First-principles data

| formula | symmetry | system | theory | remark | result | observed |
|---|---|---|---|---|---|---|
| HfRe | Pm-3m | - | AM05 | - | mean atomic volume 17.0 Å³ per atom | - |
| orthorhombic Li$_3$Lu$_2$ScPt$_3$Ge$_3$ | Imm2 | - | r2SCAN+SOC | doubtful: it includes the strain energy of another functional's geometry | formation enthalpy -0.92 eV/atom | - |
| K2AlH5 | P4/mmm | - | PBEsol | without LO-TO splitting | highest phonon wavenumber at q = 0 (without LO–TO splitting) 1498 1/cm | - |
| monoclinic BiSbGeO$_5$ | Cm | - | PBEsol | - | mean atomic volume 14.3 Å³ per atom | - |
| trigonal ZrWS$_2$Te$_2$ | P3m1 | under 2 GPa pressure | rVV10 | without LO-TO splitting | highest phonon wavenumber at q = 0 (without LO–TO splitting) 363 1/cm | - |
| rhombohedral MgCN$_2$ | R$\bar{3}$m | under uniaxial strain of -0.5% in the [0001] direction | LDA | - | strain energy per atom 0.334 meV per atom; applied uniaxial stress (σ > 0 for tension) -1.829 GPa | - |
| cubic Cu$_3$Sn | Pm$\bar{3}$m | - | vdW-DF2 | - | mean atomic volume 16.4 Å³ per atom | Cu3Sn (Cmcm): volume = 14.28 Å³/atom (293 K, diffraction) |
| tetragonal In$_2$MnSnS$_4$ | I$\bar{4}$2m | - | MACE-MPA-0 (machine-learned potential) | - | mean atomic volume 25.9 Å³ per atom | - |
| trigonal SrNiTeO$_6$ | P312 | biaxially strained by +3.6% in the (0001) plane | r2SCAN | - | strain energy per atom 28.49 meV per atom; mean in-plane stress (negative in compression) 9.293 GPa | - |
| trigonal W$_2$Ti$_4$C$_5$Si | P3m1 | lattice parameters set to W$_2$Mo$_4$C$_5$Si values | r2SCAN+SOC | - | density of states within about 0.4 eV of the Fermi energy 0.476 states/eV per atom | - |
| orthorhombic HfZr$_3$O$_8$ | C222 | lattice parameters set to HfTi$_3$O$_8$ values | HSE06 | - | calculated energy gap 5.82 eV | - |
| trigonal Hf$_2$SnSSe$_5$ | P3m1 | - | r2SCAN+rVV10 | - | calculated minimum direct band gap 1.365 eV | - |
| orthorhombic Pb$_4$S$_3$Se | Pmmm | - | WC | doubtful: the gap is so narrow that the bands may be inverted | electron band mass 0.14 m_e | - |
| ZrRu6P4 | P-6m2 | - | PBEsol | - | electron-phonon resistivity at 300 K 53.2 μΩ-cm | - |
| rhombohedral Al$_2$SeS | R3m | - | r2SCAN+rVV10 | doubtful: it includes the strain energy of another functional's geometry | formation enthalpy -0.57 eV/atom | - |
| eta-AuSn4 | Ccce | +1.6% uniaxial strain along [100], other dimensions held | PET-OMAD-S (machine-learned potential) | without LO-TO splitting | highest phonon wavenumber at q = 0 (without LO–TO splitting) 134 1/cm | - |